Simulation summary

With r2SCAN, we obtain for Ca$_{6}$Zn$_{5}$Ga intermetallic in Cmmm, No. 65 a heat of formation of -0.27 eV per atom.
Calculations on the Ru$_{\mathrm{Co}}$ defect (site 4 of 7) in IrRh$_{6}$Co$_{7}$ intermetallic in P3m1, No. 156 (4.76% Ru) with r2SCAN yield a lattice constant a of 2.641 Å, a length of lattice vector c of 29.32 Å, a mean dopant-site bond length (CN = 12) of 2.613 Å and a per-atom volume change ΔV/V$_{0}$ of 0.616 %.
With r2SCAN, we obtain for a (100) slab of Cu$_{5}$Zn$_{2}$Al intermetallic in I4/mmm, No. 139 (7.4 Å film) (remark: doubtful) a DOS within ~0.2 eV of E$_{F}$ of 0.364 states/eV per atom.
Calculations on CsMnF4 in P4/n with r2SCAN yield a maximum atom-resolved spin moment of 3.434 μB. As measured, it has an ordered moment of 4 μB (for Mn, 2.2 K, neutron powder diffraction).
With r2SCAN, we obtain for Mg$_{4}$ZnS$_{4}$Te in Cm, No. 8 a V/N of 23.8 Å³/atom.
With r2SCAN, we obtain for the (010) surface of TaSn2 in Fddd (7.3 Å film) a DOS within ~0.2 eV of E$_{F}$ of 0.528 states/eV per atom.
With r2SCAN, we obtain for the Sb$_{\mathrm{Co}}$ defect in Mn$_{2}$CoAl intermetallic in F-43m, No. 216 (1 in 8) (remark: doubtful: the run may have ended in a false, metastable or unconverged electronic or spin state) a substitution energy of 1.94 eV.
With r2SCAN+rVV10, we obtain for the iron cobalt silicide Fe$_{4}$CoSi in P4/mmm, No. 123 a heat of formation of -0.16 eV per atom.
Calculations on the (100) surface of CaNi2SiAs in I4mm (7.9 Å film) with r2SCAN-L (remark: doubtful: it includes the strain energy of another functional's geometry) yield a surface energy of 1.20 J m⁻².
With r2SCAN, we obtain for the V$_{\mathrm{Rh}}$[0] defect in RuRh$_{4}$ intermetallic in C2/m, No. 12 (30-atom cell) an average outward displacement of the defect's nearest neighbors of -0.037 Å and a largest atomic shift in the host crystal of 0.082 Å.
With OFR2, we obtain for a neutral Pt vacancy (next to 4 Pd and 8 Pt) in Pt6PdSn in P4/mmm (32-atom cell, from the pure elements) (remark: doubtful: it includes the strain energy of another functional's geometry) an E$_{form}$ of 1.61 eV.
Calculations on the (11-20) surface of ZrCuAl in P-6m2 (4.2 Å film) with HSE06 yield a theoretical VBM–CBM gap of 0.00 eV.
With r2SCAN, we obtain for the V$_{\mathrm{Mo}}$[0] defect in Mo$_{3}$Zn intermetallic in Pm-3n, No. 223 (32-atom cell, Mo-rich) an E$_{form}$ of 3.01 eV.
With GAM, we obtain for Ba$_{4}$SnGeBi$_{4}$ in Cm, No. 8 a heat of formation of -0.40 eV per atom.
With PBEsol, we obtain for a slab model of the (010) surface of Nb$_{5}$Ni intermetallic (about 13 Å thick ({110} on the underlying cubic axes), with Ti for the outermost Nb) a mean nearest-neighbor separation of 2.643 Å, an out-of-plane distance between the outermost atoms of 10.93 Å and a d$_{NN}$ between a substituted site and the rest of the film of 2.679 Å.
Calculations on the Hf$_{\mathrm{Sc}}$ defect in ScZrRh$_{2}$ intermetallic in P4/mmm, No. 123 (1 in 8) with r2SCAN+SOC yield a DOS within ~0.4 eV of E$_{F}$ of 0.730 states/eV per atom.
With TM, we obtain for the Sb$_{\mathrm{P}}$ defect (site 1 of 2) in Al$_{3}$PAs$_{2}$ in Pm, No. 6 (1 in 8) (remark: doubtful: it includes the strain energy of another functional's geometry) a substitution energy of 1.22 eV.
Calculations on an atomically thin sheet of tin platinum sulfide Sn$_{4}$PtS$_{10}$ in C2/m, No. 12 (2 layers) with N12 yield an electron affinity χ of 4.73 eV.
Calculations on Li substituting for Si (6-fold site) in BaSi4O9 in P-6c2 (1 in 8) with PBEsol yield a M$_{tot}$ per cell of 3 μB and a maximum atom-resolved spin moment of 0.301 μB.
Calculations on the barium strontium indium oxide BaSrIn$_{4}$O$_{8}$ in Pm, No. 6 with G0W0+BSE yield a spectral reflectance at 589 nm of 11.31 % and an index of refraction at 589 nm of 2.014.
Calculations on a (100) slab of NiCu intermetallic in Pnma, No. 62 (10.5 Å film) with vdW-DF2 (remark: doubtful: it includes the strain energy of another functional's geometry) yield a surface energy of 1.29 J m⁻².
With HISS, we obtain for the Ga$_{2}$Al$_{2}$BAs$_{5}$ (11-20) surface in R3m, No. 160 (5.8 Å film) an ionization potential (IP) of 5.28 eV.
Calculations on NbNiCuAl intermetallic in I-4m2, No. 119 with BLYP yield a DOS within ~0.4 eV of E$_{F}$ of 0.592 states/eV per atom.
Calculations on Ca$_{3}$Ni$_{2}$Ga$_{3}$ intermetallic in P2$_{1}$/m, No. 11 with r2SCAN yield a lattice constant a of 4.091 Å, a b-axis length of 14.97 Å and a length of lattice vector c of 5.770 Å.
With r2SCAN, we obtain for a (100) slab of calcium copper oxide CaCu$_{2}$O$_{3}$ in Pmmn, No. 59 (6.1 Å film) a DOS within ~0.2 eV of E$_{F}$ of 0.713 states/eV per atom.
Calculations on Hf$_{6}$FeSn$_{2}$ intermetallic in P-62m, No. 189 with PET-OMat-S (machine-learned potential) yield a heat of formation of -0.34 eV per atom.
Calculations on the hafnium platinum silicide HfPtSi in P2$_{1}$/m, No. 11 with r2SCAN yield a heat of formation of -1.15 eV per atom.
With r2SCAN, we obtain for a (110) slab of vanadium gallium oxide VGaO$_{3}$ in Cmcm, No. 63 (9.0 Å film) (remark: not the ground state; doubtful: the cell's symmetry or starting geometry may have kept it from a lower structure) an electron affinity χ of 5.22 eV.
Calculations on the O$_{\mathrm{N}}$ defect (site 2 of 2) in Nb$_{8}$CN$_{3}$ in P-3m1, No. 164 (1 in 12) with r2SCAN yield a substitution energy of -0.58 eV.
Calculations on the Cr$_{\mathrm{Mn}}$ defect in defect chalcopyrite manganese gallium selenide (1 in 5) with r2SCAN yield a substitution energy of 1.10 eV.
Calculations on the ordered Hg$_{0.5}$Zn$_{0.5}$Se (110) surface in I-42d, No. 122 (6.3 Å film) with N12-SX yield an ionization potential (IP) of 5.87 eV.
With PET-OMAD-S+D3(BJ) (machine-learned potential), we obtain for InGaBP$_{3}$ in Cm, No. 8 a heat of formation of -0.17 eV per atom.